Computed values

- lead zinc oxide (PbZn₃O₄) (No. 115): vdW-DF2 lowest zone-center optical phonon frequency (negative if imaginary) 41.07 1/cm
- Hf2PbC (P63/mmc), -0.75% biaxial strain in the (0001) plane: PET-MAD-S 1.6 (machine-learned potential) total energy per atom referenced to zero strain 1.593 meV atom⁻¹, half-trace of the in-plane stress tensor (compression negative) -1.925 GPa
- intermetallic MoRuRhPt (No. 47): LDA (remark: doubtful: it includes the strain energy of another functional's geometry) ΔE_f -0.18 eV/atom
- Pb4CGe3 (P3m1): LDA average DOS within approximately ±0.2 eV of the Fermi level 0.315 states/eV per atom, polycrystalline shear modulus in the Voigt-Reuss-Hill approximation 14.51 GPa, Young's modulus E in the Hill approximation 39.42 GPa, c11 71.61 GPa, c12 39.36 GPa, c13 27.76 GPa
- Ca4Mg2SbAsBi2 (Cm): PET-MAD-S 1.6 (machine-learned potential) lowest zone-center optical phonon frequency (negative if imaginary) 48.97 1/cm
- hafnium titanium nitride (Hf₂TiN) (No. 194): SevenNet-0 (machine-learned potential) ΔE_f -0.94 eV/atom
- NbNi2 (P6/mmm), at 12 GPa: r²SCAN average DOS within approximately ±0.2 eV of the Fermi level 1.241 states/eV per atom, mean Fermi velocity ⟨v_F⟩ 3.455 10⁵ m/s
- intermetallic Pt₄Pd₆LiNi (No. 139): r2SCAN+rVV10 magnetic moment per atom 0.34 Bohr magnetons per atom
- Al2ZnSnN4 (Pm): r²SCAN hole conductivity effective mass (directional harmonic mean) 0.609 mₑ
- intermetallic TiHfAu (No. 164), in the TiNbAu lattice: PBEsol ρλ figure of merit for c-axis transport 10.00 10⁻¹⁶ Ω m²
- barium indium oxide (Ba₂In₂O₅) (No. 46), biaxially strained by +2% in the (001) plane: AM05 calculated direct band gap 0.832 eV [observed: Ba2In2O5 (Ima2): optical gap 2.94 eV (at an unstated temperature, by diffuse reflectance spectroscopy, on a polycrystal)]
- SrNb2Au2 (I4/mmm): HSE06 lowest zone-center optical phonon frequency (negative if imaginary) 46.92 1/cm
- titanium nickel silicide (TiNiSi₄) (No. 123): HSE06 (remark: doubtful: it includes the strain energy of another functional's geometry) ΔE_f -0.38 eV/atom
- MgCu2Zn4 (I4/mmm): HSE06 (remark: doubtful: it includes the strain energy of another functional's geometry) ΔE_f -0.05 eV/atom
- LiZnAs (P4/nmm): HSE06 V/N 17.6 Å^3/atom
- Ta2Zr2GeSi (P4mm), on the lattice of Ta2V2GeSi: PBEsol calculated energy gap 0.00 eV